DFT results

With DFT (PBEsol), we obtain for Lu2SnO in P4/nmm (+1.5% uniaxial strain along [110]) a volume of 20.3 Å³ per atom.
With r2SCAN+SOC, we obtain for Ti₆MoCu in I4/mmm a volume of 16.1 Å³ per atom.
With hybrid DFT (HSE06), we obtain for NbNi₂ in I4/mmm a volume of 12.9 Å³ per atom.
Calculations on NaLaZr₂O₆ in R3 with DFT (r2SCAN) yield a volume of 13.5 Å³ per atom.
Calculations on Cd₃Y₃RhCuZn in P6̄2c with DFT (r2SCAN) yield a volume of 21.1 Å³ per atom.
With DFT-LDA, we obtain for MgIrRuFeC in Pmmm (remark: not the ground state; doubtful) a volume of 12.1 Å³ per atom.
With DFT (PBEsol), we obtain for PbSn2Se2Te in Cmc21 a volume of 29.5 Å³ per atom.
Calculations on Ge₉Sn in I4̄ with GFN1-xTB (tight binding) yield a volume of 24.9 Å³ per atom.
Calculations on Sc₂CoGa in P4/mmm with DFT (PBEsol) yield a volume of 16.5 Å³ per atom.
Calculations on Zr2VN3 in Immm with DFT (PBEsol) yield a volume of 10.9 Å³ per atom.
With WC, we obtain for CaCuTe₂ in P4/mmm a volume of 26.1 Å³ per atom.
With r2SCAN+D3(BJ), we obtain for C8H9N3O2Se2 in P-1 a volume of 10.6 Å³ per atom.
Calculations on EuMg2Ag4 in I4/mmm with DFT (r2SCAN) yield a volume of 20.7 Å³ per atom.
Calculations on Cs₂SiH₆ in Fm3̄m ([001] axis strained uniaxially by +1%) with hybrid DFT (HSE06) yield a volume of 17.3 Å³ per atom.
Experiment gives NiGe (Pnma) a volume of 13.40 Å³/atom (diffraction). Calculations on orthorhombic NiGe in Pnma with DFT (PBEsol) yield a volume of 13.1 Å³ per atom.
Calculations on B₂Al₂NP₃ in P3m1 with LAK yield a volume of 13.7 Å³ per atom.
With hybrid DFT (HSE06), we obtain for Ni6AlGaSi4 in P6/mmm a volume of 12.8 Å³ per atom.
With rev-vdW-DF2, we obtain for Zr₂TiVS₈ in P3̄m1 (at 1 GPa) a volume of 19.6 Å³ per atom.
With hybrid DFT (HSE06), we obtain for Sn₃GeSi₂ in C222 a volume of 27.6 Å³ per atom.
Calculations on fcc Ar in Fm-3m with r2SCAN+rVV10 yield a volume of 34.0 Å³ per atom.
Calculations on Fe6Pd5Ni in Immm with DFT (r2SCAN) yield a volume of 13.3 Å³ per atom.
Calculations on Rh₅Co in P3̄m1 (biaxially strained by +1% in the (0001) plane) with DFT (r2SCAN) (remark: doubtful) yield a volume of 13.6 Å³ per atom.
As measured, HgTe (F-43m) has a volume of 34.01 Å³/atom (diffraction). Calculations on wurtzite HgTe in P6₃mc with Stillinger-Weber (force field) yield a volume of 33.7 Å³ per atom.
With SevenNet-l3i5 (machine-learned potential), we obtain for CdMg₂ZnS₄ in P3m1 (P3m1 ordering, 20% unlike pairs) a volume of 23.1 Å³ per atom.